{"formula": "V3RhPt4", "sg": "Amm2, #38", "case": "at 16 GPa", "xc": "rSCAN", "density of states within about 0.2 eV of the Fermi level [states/eV per atom]": 0.924}
{"formula": "Ni6Ag2SnPb11", "sg": "Pm, #6", "xc": "HSE", "formation energy [eV/atom]": 0.06}
{"formula": "KTlZn2P2", "sg": "P-3m1, #164", "xc": "r²SCAN", "volume [Å³/atom]": 23.9}
{"formula": "CaS2", "sg": "P-3m1", "xc": "DFT-LDA", "density of states within about 0.2 eV of the Fermi level [states/eV per atom]": 1.151, "mean Fermi velocity [10⁵ m/s]": 2.520}
{"formula": "V3Ta2Al", "sg": "P4/mmm", "xc": "GGA-PBEsol", "formation energy [eV/atom]": -0.07}
{"formula": "Ag5Ga2", "sg": "P-1, #2", "xc": "PET-OMat-S (machine-learned potential)", "formation energy [eV/atom]": -0.03}
{"formula": "Co3Pt2", "sg": "P-3m1, #164", "xc": "DFT-LDA", "remark": "doubtful: it includes the strain energy of another functional's geometry", "formation energy [eV/atom]": 0.28}
{"formula": "BaMgNi5P2", "sg": "P4/mmm, #123", "case": "+1% uniaxial strain along [110]", "xc": "GGA-PBEsol", "volume [Å³/atom]": 15.2}
{"formula": "VRh", "sg": "Pmma, #51", "case": "on the lattice of TaRh", "xc": "r²SCAN", "density of states within about 0.4 eV of the Fermi level [states/eV per atom]": 1.304, "shear modulus (Hill average) [GPa]": 27.69, "Young's modulus (Hill average) [GPa]": 76.74, "Poisson's ratio (Hill average)": 0.386, "longitudinal speed of sound in a polycrystal [km/s]": 4.266, "transverse speed of sound in a polycrystal [km/s]": 1.841}
{"formula": "C7H5Br2NO2", "sg": "P-1, #2", "case": "at 4.5 GPa", "xc": "HSE06+D3", "longest distance from N to its first shell of neighbours [Å]": 1.362, "change in volume [%]": -19.41}
{"formula": "Cd5Zn2Se7", "sg": "R3m, #160", "case": "+1.5% biaxial strain in the (0001) plane", "xc": "GGA-PBEsol", "electron effective mass [m_e]": 0.06}
{"formula": "C8H10N2O3", "sg": "Cc, #9", "case": "at 4 GPa", "measured": "C8H10N2O3 (Cc): a = 14.15, b = 9.285, c = 8.108 Å (single crystal, 223 K, single-crystal X-ray diffraction, on the paper's own axes)", "xc": "r2SCAN+D3(BJ)", "lattice constant a [Å]": 13.26, "density [g/cm³]": 1.719, "mean distance to the nearest neighbour [Å]": 1.132, "shortest distance from N to its first shell of neighbours [Å]": 1.027, "longest distance from N to its first shell of neighbours [Å]": 1.352, "change in volume [%]": -17.02}